Simulation summary

Task: estimate the sX-LDA result for Mg5Se4Te (I4/m, no. 87).
Answer: calculated band gap 1.74 eV

Task: estimate the DFT-HSE06 result for L10 NiPt (+2.4% isotropic strain within the (100) plane).
Answer: calculated band gap 0.00 eV
Experiment gives unstrained Pt0.5Ni0.5 (alloy, disordered fcc, Fm-3m) a band gap of 0 eV (a metal, no gap).

Q: What does DFT-r2SCAN give for LiSiNO (Pmmn, no. 59)?
A: The calculated band gap is 4.86 eV.

Q: What does optB88-vdW give for In4Al2P3As3 (P3m1, no. 156)?
A: The calculated band gap is 0.45 eV.

Task: estimate the M06-SX result for TiMo3S2Te6 (P3m1, no. 156) (under 1.5 GPa).
Answer: calculated band gap 0.00 eV

Task: estimate the HSE03 result for Cs2AuH5 (I4mm) (-3% biaxial strain in the (001) plane).
Answer: calculated band gap 2.05 eV

Q: What does DFT-HSE06 give for zircon-type LuVO4 (I4_1/amd, no. 141) (+3% isotropic strain within the (001) plane)?
A: The calculated band gap is 4.60 eV.
In experiments on unstrained LuVO4 (I41/amd), the band gap is 3.79 eV (normal-incidence reflectance maximum).

Task: estimate the r2SCAN+SOC result for La2S2HF (Pmma, no. 51).
Answer: calculated band gap 2.50 eV

Task: estimate the LDA (VWN) result for SrGe2Se3 (Immm, no. 71) (same cell size and shape as SrSn2Se3).
Answer: calculated band gap 1.14 eV

Q: What does PBE0 give for Sb2S7 (P-1) (-2% biaxial strain in the (001) plane)?
A: The calculated band gap is 2.63 eV.

Task: estimate the DFT-r2SCAN result for Ag9Li (Pmmm, no. 47).
Answer: calculated band gap 0.00 eV

Task: estimate the v2-sregTM result for Cr6IrRh (Pm-3) (+2% biaxial strain in the (001) plane).
Answer: calculated band gap 0.00 eV

Task: estimate the AM05 result for Al7P2As3Bi2 (R3m, no. 160).
Answer: calculated band gap 0.00 eV

Task: estimate the DFT-r2SCAN result for Ni3B (I-42m) (on the lattice of Fe3B).
Answer: calculated band gap 0.00 eV
Measurements on unstrained Ni3B (Pnma) find a band gap of 0 eV (a metal, no gap).

Task: estimate the PBEsol+DMFT result for Ir3Co4 (R3m, no. 160) (-2% [1-100] uniaxial strain).
Answer: calculated band gap 0.00 eV

Q: What does DFT-PBEsol give for a sheet of TaReS2Se2?
A: The calculated band gap is 1.22 eV.